Calculations on NpPd2Sb [P21/c, no. 14] with r²SCAN+rVV10 yield a site magnetic moment (max.) of 3.71 μ_B, a μ_0M_s of 0.56 T, an abs(P(EF)) of 58 % and a FM stabilisation energy against the most favourable competing order of 8 meV per magnetic atom.
With r2SCAN meta-GGA, we obtain for Tb2Er2Fe2NiCuC4 [P-4m2, no. 115] (remark: 4f moments left out) a site magnetic moment (max.) of 1.84 μ_B, a μ_0M_s of 0.00 T, an abs(P(EF)) of 0.00 % and a FM stabilisation energy against the most favourable competing order of -19 meV per magnetic atom.
Calculations on Fe4PS3 [P4mm, no. 99] with r2SCAN meta-GGA yield a site magnetic moment (max.) of 2.84 μ_B, a μ_0M_s of 0.00 T, an abs(P(EF)) of 0.00 % and a FM stabilisation energy against the most favourable competing order of -353.9 meV per magnetic atom.
With r²SCAN+rVV10, we obtain for 1T-CrTe2 [P-3m1] (remark: the magnetic order is undecided) a site magnetic moment (max.) of 2.96 μ_B, a μ_0M_s of 0.38 T, an abs(P(EF)) of 29 % and a FM stabilisation energy against the most favourable competing order of 2.4 meV per magnetic atom. Measurements on it find a saturation moment per atom of 0.5667 μB.
Calculations on NbMn3Al8 [Pmmm, no. 47] with r2SCAN meta-GGA yield a site magnetic moment (max.) of 2.74 μ_B, a μ_0M_s of 0.00 T and an abs(P(EF)) of 0.00 %.
Calculations on MgMn2MoO6 [Ibca, no. 73] with r²SCAN+U yield a site magnetic moment (max.) of 4.12 μ_B, a μ_0M_s of 0.21 T and a FM stabilisation energy against the most favourable competing order of -11 meV per magnetic atom.
Calculations on MnCoAl2 [P4/mmm] with r2SCAN meta-GGA (remark: the magnetic order is undecided) yield a site magnetic moment (max.) of 2.95 μ_B, a μ_0M_s of 0.60 T and an abs(P(EF)) of 11 %.
With r2SCAN meta-GGA, we obtain for Mo2Mn4Zn3Ga2Al2B2 [Cmmm, no. 65] (remark: the magnetic order is undecided) a site magnetic moment (max.) of 3.84 μ_B, a μ_0M_s of 0.00 T, an abs(P(EF)) of 0.00 % and a FM stabilisation energy against the most favourable competing order of -8 meV per magnetic atom.
Calculations on PaNiAg4 [Cmcm] with r2SCAN meta-GGA (remark: the magnetic order is undecided) yield a site magnetic moment (max.) of 0.37 μ_B, a μ_0M_s of 0.01 T, an abs(P(EF)) of 0.00 % and a FM stabilisation energy against the most favourable competing order of 3 meV per magnetic atom.
Calculations on Ba2ZnCoO4 [Pmma, no. 51] with r²SCAN+U yield a site magnetic moment (max.) of 2.41 μ_B, a μ_0M_s of 0.00 T and a FM stabilisation energy against the most favourable competing order of -73.4 meV per magnetic atom.
Calculations on Ru3S5F2 [R-3] with r²SCAN+rVV10 (remark: the magnetic order is undecided) yield a site magnetic moment (max.) of 0.48 μ_B, a μ_0M_s of 0.06 T and a FM stabilisation energy against the most favourable competing order of -1 meV per magnetic atom.
With r²SCAN+rVV10, we obtain for Ni2HfZrS6 [P312, no. 149] a site magnetic moment (max.) of 1.35 μ_B, a μ_0M_s of 0.00 T and a FM stabilisation energy against the most favourable competing order of -102 meV per magnetic atom.
Calculations on Hf4MnSb2 [I4/mcm, no. 140] with r2SCAN meta-GGA yield a site magnetic moment (max.) of 2.12 μ_B, a μ_0M_s of 0.00 T, an abs(P(EF)) of 0.00 % and a FM stabilisation energy against the most favourable competing order of -9 meV per magnetic atom.
With r2SCAN meta-GGA, we obtain for Ti2Nb3Fe10Sn5 [Immm] a site magnetic moment (max.) of 2.15 μ_B, a μ_0M_s of 0.00 T and an abs(P(EF)) of 0.00 %.
With r2SCAN meta-GGA, we obtain for Y2Mn3Si [R-3m, no. 166] a site magnetic moment (max.) of 3.76 μ_B, a μ_0M_s of 0.00 T, an abs(P(EF)) of 0.00 % and a FM stabilisation energy against the most favourable competing order of -99 meV per magnetic atom.
With r²SCAN+rVV10, we obtain for NiFeAl2S5 [P63mc, no. 186] (remark: the magnetic order is undecided) a site magnetic moment (max.) of 3.36 μ_B, a μ_0M_s of 0.14 T, an abs(P(EF)) of 100 % and a FM stabilisation energy against the most favourable competing order of -98 meV per magnetic atom.
Calculations on Sc6Ge [P63/m, no. 176] with r2SCAN meta-GGA (remark: the magnetic order is undecided) yield a site magnetic moment (max.) of 0.25 μ_B, a μ_0M_s of 0.11 T, an abs(P(EF)) of 9 % and a FM stabilisation energy against the most favourable competing order of 0.0 meV per magnetic atom.
With r²SCAN+rVV10, we obtain for TiCu4As2P2 [I4/mmm, no. 139] (remark: the magnetic order is undecided) a site magnetic moment (max.) of 0.32 μ_B, a μ_0M_s of 0.00 T, an abs(P(EF)) of 0.00 % and a FM stabilisation energy against the most favourable competing order of -3 meV per magnetic atom.
With r²SCAN+U, we obtain for CdFe2SnO6 [Pbcm, no. 57] a site magnetic moment (max.) of 3.91 μ_B, a μ_0M_s of 0.00 T and a FM stabilisation energy against the most favourable competing order of -193 meV per magnetic atom.
Calculations on Y3Zr2N4 [P-3m1, no. 164] with r²SCAN+rVV10 yield a site magnetic moment (max.) of 0.12 μ_B, a μ_0M_s of 0.00 T and an abs(P(EF)) of 0.00 %.
Calculations on Cu3VO3 [C2/m, no. 12] with r²SCAN+U (remark: the magnetic order is undecided) yield a site magnetic moment (max.) of 0.84 μ_B, a μ_0M_s of 0.14 T, an abs(P(EF)) of 73 % and a FM stabilisation energy against the most favourable competing order of 0.0 meV per magnetic atom.
Calculations on V2PdAu2 [C2/m] with r2SCAN meta-GGA yield a site magnetic moment (max.) of 2.21 μ_B, a μ_0M_s of 0.00 T, an abs(P(EF)) of 0.00 % and a FM stabilisation energy against the most favourable competing order of -117 meV per magnetic atom.
With r²SCAN+rVV10, we obtain for Ti2VTeSe4 [P-1, no. 2] a site magnetic moment (max.) of 2.36 μ_B, a μ_0M_s of 0.00 T, an abs(P(EF)) of 0.00 % and a FM stabilisation energy against the most favourable competing order of -13 meV per magnetic atom.
With r²SCAN+U, we obtain for YScVO4 [Pnma, no. 62] a site magnetic moment (max.) of 2.13 μ_B, a μ_0M_s of 0.00 T and a FM stabilisation energy against the most favourable competing order of -112 meV per magnetic atom.